compound	space group	system	functional	remark	result	experiment
NaPt4S8	R-3m	-	r2SCAN+rVV10	-	crystallographic density D_x 6.30 g/cm^3; energy above the convex hull of competing phases 59 meV/atom; cohesive energy E_c 4.33 eV/atom; D(E_F) 0.46 per eV per atom	-
monoclinic HgCa2Se3	No. 9	-	r2SCAN+rVV10	-	crystallographic density D_x 4.36 g/cm^3; energy above the convex hull of competing phases 271 meV/atom; cohesive energy E_c 3.58 eV/atom	-
tetragonal Ag4NaF5	No. 139	-	r2SCAN+rVV10	-	crystallographic density D_x 6.51 g/cm^3; energy above the convex hull of competing phases 32 meV/atom; cohesive energy E_c 3.32 eV/atom	-
tetragonal Mo5As4	No. 87	-	r²SCAN	-	crystallographic density D_x 8.49 g/cm^3; energy above the convex hull of competing phases -74 meV/atom; cohesive energy E_c 4.72 eV/atom; D(E_F) 0.41 per eV per atom	-
tetragonal CdCu2SiSe4	No. 121	-	r²SCAN	-	shear modulus G 26 GPa; Young's modulus of elasticity 69 GPa	-
orthorhombic BaO3	No. 41	(100) facet	r²SCAN	-	adsorption energy of H2O at a cation site -0.73 eV; adsorption energy of NH3 at a cation site -0.55 eV; ΔΔE_ads(H2O − NH3) at a metal/metalloid ion site -0.18 eV	-
CdZn3O4	P3m1	-	r²SCAN	-	ΔH_f -1.49 eV/atom	-
tetragonal Cr2Ba2CsF11	No. 139	-	r2SCAN+U	-	shear modulus G 17 GPa; Young's modulus of elasticity 45 GPa	-
tetragonal Al2Zn2La	No. 139	-	r²SCAN	-	volume per atom 19.8 Å³ per atom	volume = 20.29 Å³/atom (diffraction)
tetragonal BeHgS2	No. 122	-	r²SCAN	no self-trapped carrier was found	E_ST (hole) 0.00 eV	-
hexagonal Ga12Pt7Sr2	No. 174	lithium in an interstitial position	r²SCAN	with the framework broken	E_b of one added Li atom -0.02 eV	-
monoclinic AlBaBO4	No. 8	titanium substitutional on aluminum	r2SCAN, against HSE06's band edges	-	donor level below the CBM 1.61 eV; acceptor energy level E_A measured from the top of the valence band 5.26 eV; deepest defect transition level, from the nearer of the VBM and CBM 1.61 eV	-
triclinic Zr7PdSrO16	No. 1	-	r2SCAN0	-	ΔH_f -3.45 eV/atom	-
tetragonal indium antimonide	No. 129	-	r2SCAN+rVV10	-	layer exfoliation energy 30.4 meV/Å²; non-dispersion part of the exfoliation energy 14.39 meV/Å²	-
CsNdCdTe3	Cmcm	-	HSE06	4f levels left out	calculated bandgap energy 2.15 eV	-
trigonal LaRb3Sb2O6	No. 164	-	HSE06	-	ΔH_f -1.98 eV/atom	-
Dy5Zn3	I4/mcm	slab: large	r²SCAN	-	ΔE_H* (r2SCAN) -1.18 eV	-
orthorhombic magnesium tetraboride	No. 62	-	r2SCAN+rVV10, with faces that a learned potential relaxed and DFT didn't	-	E_form of a 5 nm particle from MLFF-relaxed slabs not re-relaxed in DFT -0.018 eV/atom	-
monoclinic Rh4Mg3B2	No. 10	-	r²SCAN	-	bulk modulus 139 GPa	-
monoclinic In15PtIr32B32	No. 12	-	r²SCAN	-	volume per atom 12.6 Å³ per atom	-
tetragonal HoPr2Si2	No. 127	-	r²SCAN	-	shear modulus G 49 GPa; Young's modulus of elasticity 120 GPa	-
LaGeS3	P21/c	-	r²SCAN	-	optical dielectric constant calculated with r2SCAN 6.48	-
orthorhombic GeSiO4	No. 65	(110) facet	r²SCAN	-	surface energy 1.29 J/m²	-
Sc5Sb4Se	I4/m	(001) surface	r2SCAN+rVV10	-	work function 3.96 eV	-
rhombohedral ZnMg4Se5	No. 160	silicon substitutional on selenium	the study of a defect (r2SCAN+rVV10, against HSE06's band edges)	-	defect formation energy E_f (E_F at midgap, most favorable chemical potentials) 3.46 eV	-
CsCl-type ruthenium monosilicide	-	-	derived from r2SCAN, and from the RPA on the lowest face (on RPBE's orbitals, with r2SCAN's relaxation)	-	Gb/γ_s with b the interatomic spacing and γ_s from the RPA 13.8	-
trigonal Ta2TiC3	No. 164	-	r²SCAN	-	magnetic moment per atom 0.00 μB per atom	-
ZrTi2O6	P1	neutral O vacancy, O-rich	r2SCAN+U	-	ΔE_f 5.32 eV	-
MnPdO4	P21/c	(11-1) surface	r²SCAN	-	ΔE_ads (molecularly adsorbed H2O, this calculation's functional) -1.18 eV	-
CaCr(PO4)2	C2/m	-	r2SCAN+U	the magnetic order is undecided	magnetic moment per atom 0.17 μB per atom	-
Bi3Al5O12	Ia-3d	Cr on Bi's site	r2SCAN, against HSE06's band edges	-	acceptor energy level E_A measured from the top of the valence band 2.59 eV	-
SrLaNi8B2	P6/mmm	(20-21) surface, no spin	LDA	-	surface energy 2.04 J/m²	-